{"formula": "orthorhombic Y3TaO7", "sg": "Cmcm", "case": "-2% equibiaxial strain in (010)", "xc": "PET-OMat-S (machine-learned potential)", "average volume per atom [Å3/atom]": 13, "expt.": "unstrained Y3TaO7 (C2221): volume = 13.17 Å³/atom (diffraction)"}
{"formula": "tetragonal Ba2Mo2CO5", "sg": "P4/mmm", "xc": "MS-PBEl", "average volume per atom [Å3/atom]": 14}
{"formula": "rhombohedral ZnAl2Se4", "sg": "R-3m", "case": "+2% equibiaxial strain in (0001)", "xc": "rev-vdW-DF2", "average volume per atom [Å3/atom]": 24, "expt.": "unstrained ZnAl2Se4 (I-4): volume = 23.58 Å³/atom (diffraction)"}
{"formula": "Rh7Co", "sg": "I4/mmm", "xc": "DFT (LDA)", "average volume per atom [Å3/atom]": 13}
{"formula": "rock-salt GaTe", "sg": "Fm-3m", "xc": "WC", "average volume per atom [Å3/atom]": 25, "expt.": "GaTe (C2/m): volume = 29.94 Å³/atom (diffraction)"}
{"formula": "monoclinic Hf2Te", "sg": "C2/m", "xc": "DFT-r2SCAN", "average volume per atom [Å3/atom]": 24}
{"formula": "La2MoO6", "sg": "I-42m", "xc": "rMS-RPBEl", "average volume per atom [Å3/atom]": 17, "expt.": "volume = 14.85 Å³/atom (diffraction)"}
{"formula": "tetragonal Sr2Pd4Si3", "sg": "I-4m2", "xc": "PET-OMat-S (machine-learned potential)", "average volume per atom [Å3/atom]": 20}
{"formula": "monoclinic AuInGeSe2S2", "sg": "C2", "case": "[100] axis strained uniaxially by -0.8%", "xc": "DFT-PBEsol", "average volume per atom [Å3/atom]": 24}
{"formula": "rhombohedral TlInF6", "sg": "R-3", "xc": "DFT-r2SCAN", "average volume per atom [Å3/atom]": 15}
{"formula": "CaGe4O9", "sg": "C2", "case": "+0.5% biaxial strain in the (010) plane", "xc": "MACE-MPA-0 (machine-learned potential)", "average volume per atom [Å3/atom]": 13}
{"formula": "Mo2InGaO8", "sg": "Imm2", "case": "at 5 GPa", "xc": "PET-OMat-S (machine-learned potential)", "average volume per atom [Å3/atom]": 11}
{"formula": "rhombohedral InBiS2", "sg": "R-3m", "case": "+2.4% equibiaxial strain in (0001)", "xc": "DFT-r2SCAN", "average volume per atom [Å3/atom]": 27}
{"formula": "trigonal Hf4SnS7Se3", "sg": "P3m1", "xc": "r²SCAN+D3(BJ)", "average volume per atom [Å3/atom]": 23}
{"formula": "luzonite (Cu3AsS4)", "case": "P = 3 GPa", "xc": "DFT-r2SCAN", "average volume per atom [Å3/atom]": 18, "expt.": "Cu3AsS4 (Pmn21) at ambient pressure: volume = 18.27 Å³/atom (diffraction)"}
{"formula": "Rb2CoF4", "sg": "I4/mmm", "case": "no spin", "xc": "DFT-PBEsol", "average volume per atom [Å3/atom]": 16}